Simulation summary

With PBE, we obtain for a (10-10) film of ScCuSi (about 11 Å thick (on the ordered crystal's own axes), with Mg for the outermost Sc) an average DOS within approximately ±0.2 eV of the Fermi level of 0.449 states/eV per atom. Calculations on a 2D sheet of chromium trichloride (CrCl3) with HSE06 yield an electron affinity of 4.65 eV. With PET-OMat-S (machine-learned potential), we obtain for hexagonal BeZrSi (P6_3/mmc) a formation energy per atom of -0.75 eV atom⁻¹. Calculations on a neutral vacant gallium site in θ-Ga2Cu (24-atom cell) with LDA yield an average DOS within approximately ±0.4 eV of the Fermi level of 0.300 states/eV per atom. Calculations on cubic Si5C3 (P-43m) with PBEsol yield a maximum zone-centre phonon frequency ω_max of the modelled cell of 674.9 cm-1 and a mixing energy relative to Si and C in the Fd-3m structure of 170.9 meV per atom. Calculations on a 2D sheet of WReS4 with PBEsol yield a unit-cell edge length a of 3.092 Å, a cell parameter along the b axis of 5.457 Å, a mean nearest-neighbour distance of 2.382 Å, a thickness t measured between outermost atomic centres of 3.296 Å and a Re–neighbour distance averaged over the 6 closest atoms of 2.388 Å. With MACE-MPA-0 (machine-learned potential), we obtain for cubic Os2BeSi (Fm-3m) an atomic volume of 11.8 Å3/atom. With HSE06@PBE, we obtain for a sheet of AuBr (P42/ncm) (1 layer) an ionization energy of 5.81 eV. Calculations on a 2D sheet of rhombohedral NiClBr (R3m) (2 layers) with r2SCAN yield a total magnetic moment per atom of 0.67 μB per atom. With PBEsol, we obtain for rhombohedral AlScLuYO6 (R3) an effective mass of electrons of 2.07 mₑ. Measurements on AlN (P63mc) find a volume of 10.43 Å³/atom (diffraction). With PET-MAD-S 1.6 (machine-learned potential), we obtain for wurtzite AlN (P63mc) an atomic volume of 10.4 Å3/atom. Calculations on the monoclinic CoIrSi2(100) surface (P2_1) (9.2 Å film) with PBE yield an E_surf of 2.12 J m-2.